First-principles data

| Crystal | Space group | Functional | Remark | Mean atomic volume [Å³/atom] | lab value |
|---|---|---|---|---|---|
| BaSr2FeSn2O9 | P-3m1 | r2SCAN meta-GGA | - | 13.0 | - |
| VW3Co4Ge4 | Pm | MACE-MPA-0 (machine-learned potential) | - | 13.2 | - |
| YAu3 | Pmmn | GGA-PBEsol | - | 19.1 | - |
| Na3MoO3F3 | R3 | GGA-PBEsol | - | 13.3 | volume = 13.31 Å³/atom (diffraction) |
| Hf4Zr2CN5 | C2/m | r2SCAN meta-GGA | - | 11.9 | - |
| KAs2 | C2/m | HSE06 hybrid DFT | - | 29.5 | - |
| Ba4LaO5 | I4 | r2SCAN meta-GGA | - | 20.3 | - |
| Ni3CN | Cmcm | SevenNet-0 (machine-learned potential) | - | 8.8 | - |
| Sc7Ge2Te2 | Imm2 | GGA-PBEsol | - | 21.6 | - |
| Sn14SiC | I-42m | r2SCAN meta-GGA | - | 31.3 | - |
| HfZr3Ru4Co16 | P-43m | r2SCAN meta-GGA | - | 12.9 | - |
| TiTaMo4 | Cmmm | r2SCAN meta-GGA | - | 16.0 | - |
| Co2Ni3Pt5Cu6 | P1 | EAM (force field) | - | 12.1 | - |
| Y2Fe2CSi2 | C2/m | HSE06 hybrid DFT | - | 15.0 | - |
| CaLaAsSe | R3m | GGA-PBEsol | - | 27.3 | - |
| CsVI3 | P63/mmc | SevenNet-0+D3(BJ) (machine-learned potential) | not the ground state | 37.9 | volume = 38.72 Å³/atom (diffraction) |
| In2TeSe | R-3m | GAM | - | 31.7 | - |
| RbNaPb2SbAs | Cm | PET-MAD-S 1.6 (machine-learned potential) | - | 34.2 | - |
| Mo2Mn2CrFe | C2/m | r2SCAN meta-GGA | - | 12.2 | - |
| CaAlAsO | P63mc | r2SCAN+D3(BJ) | - | 18.2 | - |
| AuAg2In | P-3m1 | GGA-PBEsol | - | 18.2 | - |
| Fe6SiGe2 | P-62m | r2SCAN meta-GGA | - | 12.2 | - |
| HfTi4MoN6 | C2/m | r2SCAN+D3(BJ)-ATM | - | 9.9 | - |
| AgCu2GaTe4 | Amm2 | HISS | - | 27.4 | - |